Simulation summary

Q: What does DFT (r2SCAN) give for CdHg2Zn2Te5 [No. 160]?
A: The formation energy is -0.40 eV per atom.

Q: What does DFT (LDA) give for the (110) surface of WSnS3Se [No. 44] (thickness t = 10.2 Å)?
A: The calculated band gap is 0.00 eV.

Q: What does PBEsol+DMFT give for Sc3NiZn2 [No. 65]?
A: The largest lasting moment of a d shell in the paramagnet is 0.059 μB, the largest instantaneous moment of a d shell is 1.020 μB and the mass enhancement of the quasiparticles is 1.047.

Q: What does DFT (PBEsol) give for Ta4SnC2As [No. 187]?
A: The density of states within about 0.4 eV of the Fermi level is 0.392 states/eV per atom.

Task: estimate the DFT (PBEsol) result for the (001) surface of InCdBr3 [No. 62] (thickness t = 15.1 Å).
Answer: electron affinity 3.68 eV

Task: estimate the DFT (LDA) result for NaMg2AlSe2S2 [No. 42] (remark: doubtful: it includes the strain energy of another functional's geometry).
Answer: formation energy -1.24 eV per atom

Task: estimate the LAK result for IrSn4 [P4/nbm].
Answer: formation energy -0.03 eV per atom

Q: What does hybrid DFT (HSE06) give for FrAg2CuTe2 [C2/m] (remark: doubtful: it relaxed to a cell whose proportions differ from the given one's by over 8%)?
A: The volume is 40.7 Å³ per atom.

Task: estimate the DFT (r2SCAN) result for NaCl-type neodymium monophosphide.
Answer: volume 25.6 Å³ per atom
When NdP (Fm-3m) is measured, the volume is 25.18 Å³/atom (diffraction).

Task: estimate the DFT (PBEsol) result for the (110) surface of Ca2AgN [Cmcm] (10.4 Å film).
Answer: work function 2.57 eV

Task: estimate the r²SCAN+D3(BJ) result for a neutral V-on-Hf antisite in Hf2TiV2Se10 [P-3m1] (45-atom cell, from the pure elements) (remark: doubtful: it includes the strain energy of another functional's geometry).
Answer: formation energy 2.37 eV

Task: estimate the hybrid DFT (HSE06) result for Al on the Ga site (Al_{Ga}) (site 3 of 3) in Ca2Zn3Ga4Si [No. 21] (1/12 substitution).
Answer: density of states within about 0.4 eV of the Fermi level 0.207 states/eV per atom

Q: What does DFT (r2SCAN) give for Sb substituting for Pb (next to 6 Te) in Pb7S2Te5 [P-1] (1 in 14)?
A: The lattice constant a is 4.521 Å, the lattice constant b is 10.05 Å, the lattice constant c is 10.95 Å, the mean distance from the doped site to its 6 nearest neighbours is 3.116 Å and the change in volume per atom is -0.679 %.

Task: estimate the DFT (r2SCAN) result for a (100)-cut slab of BeZn2Te3 (~8 Å thick ({110} of the parent cubic lattice), outermost Te replaced by S).
Answer: calculated band gap 1.87 eV

Q: What does DFT (LDA) give for Hf2Fe2Cu [No. 15]?
A: The density of states within about 0.4 eV of the Fermi level is 1.069 states/eV per atom.

Task: estimate the TM result for ScNi2Zn10 [P-1].
Answer: density of states within about 0.4 eV of the Fermi level 0.429 states/eV per atom